First-principles data

DFT (PBEsol) run on MgHgZn2Se4 [P-4m2] finished: lowest zone-centre optic mode frequency (negative when imaginary) = 29.09 1/cm
MACE-MPA-0 (machine-learned potential) run on In2SeMoO8 [Cmmm] finished: volume per atom = 13 Å3/atom
AFQMC run on Rb2SeCl4Br2 [I4/mmm] finished: crystal binding energy relative to isolated atoms = 2.580 eV/atom
HSE06+BSE run on silver(I) hexafluorophosphate [Fm-3m] finished: Eb (lowest direct exciton) = 3.400 eV
hybrid DFT (HSE06) run on KCdTlCl6 (potassium cadmium thallium chloride) [P312] finished: calculated direct gap Eg,dir = 3.753 eV
HSEsol run on AgErS2 (silver erbium sulfide) [R-3m] (remark: doubtful) finished: calculated Eg = 2.8 eV
DFT (r2SCAN) run on θ-aluminum(III) oxide, -1.5% axial strain in the [010] direction finished: volume per atom = 9 Å3/atom; vs measured: unstrained Al2O3 (C2/m): volume = 9.37 Å³/atom (diffraction)
DFT (PBEsol) run on Si7C [I-42m] finished: Voigt–Reuss–Hill shear modulus = 74.35 GPa, aggregate Young's modulus Y (VRH) = 183.2 GPa, stiffness matrix element C11 = 186.4 GPa, stiffness matrix element C12 = 77.16 GPa, stiffness matrix element C13 = 77.75 GPa
PET-OMAD-S (machine-learned potential) run on YHfB4 (yttrium hafnium boride) [P6/mmm], superlattice with a 1 + 1 repeat finished: stiffness matrix element C44 = 179.5 GPa, Poisson's ratio (Voigt–Reuss–Hill average) = 0.159, longitudinal acoustic velocity (polycrystalline average) = 7.226 km/s, vt (polycrystal) = 4.603 km/s, θD from elastic constants = 683.5 K
DFT (PBEsol) run on VTaC (vanadium tantalum carbide) [P21/m] finished: calculated Eg = 0.0 eV
DFT (LDA) run on Hg5SSeTe3 [R3m], -2% axial strain in the [0001] direction finished: volume per atom = 31 Å3/atom
PET-OMAD-S (machine-learned potential) run on AgHg2InTe4 (silver mercury indium telluride) [I-42m] finished: Voigt–Reuss–Hill shear modulus = 12.28 GPa, aggregate Young's modulus Y (VRH) = 33.51 GPa, stiffness matrix element C11 = 50.10 GPa, stiffness matrix element C12 = 36.64 GPa, stiffness matrix element C13 = 36.48 GPa, stiffness matrix element C33 = 50.08 GPa
AM05 run on intermetallic MgSn3 [I4/mmm] (remark: doubtful: it includes the strain energy of another functional's geometry) finished: formation energy per atom = -0.1 eV/atom
DFT (r2SCAN) run on CaSiPAs [I212121] finished: mh* (harmonic average over directions) = 0.369 mₑ
PET-OMat-S (machine-learned potential) run on Ba2SrMgS4 (barium strontium magnesium sulfide) [Cmmm] finished: bulk elastic modulus = 38 GPa
DFT (r2SCAN) run on Ta2W3Mo2 [R-3m] finished: 300 K lattice-scattering resistivity in the basal plane = 5.141 uOhm cm, c-axis electron-phonon resistivity at 300 K = 6.432 uOhm cm, dimensionless electron–phonon coupling λel-ph = 0.195, electronic mean free path at T = 300 K = 20.82 nm
r²SCAN+D3(BJ)-ATM run on Ruddlesden–Popper Sr3Ti2O7 [I4/mmm], under biaxial strain of +1.6% in the (001) plane (remark: without LO-TO splitting) finished: top zone-centre optical mode = 712 1/cm
DFT (PBEsol) run on Rb2CsNbS4 (rubidium cesium niobium sulfide) [I-42m] (remark: without LO-TO splitting) finished: top zone-centre optical mode = 423 1/cm
hybrid DFT (HSE06) run on BaAl2Te2Se2 [Pnc2] finished: calculated direct gap Eg,dir = 3.129 eV
r²SCAN-L run on intermetallic Ti5V3 [P4/mmm] finished: DOS within ~0.2 eV of EF = 2.086 states/eV per atom
PET-MAD-S 1.6 (machine-learned potential) run on In3NPSb [P3m1] finished: bulk elastic modulus = 63 GPa
r²SCAN+SOC run on intermetallic ZnCuGaAl [Cmme] finished: volume per atom = 14 Å3/atom
DFT (PBEsol) run on Zr3Ti3Mn2CoPd3 [Cmm2] (remark: doubtful: it relaxed to a cell whose proportions differ from the given one's by over 8%) finished: calculated Eg = 0.0 eV
hybrid DFT (HSE06) run on CuAuCdGeS3Te [P1], at 1 GPa finished: calculated Eg = 0.9 eV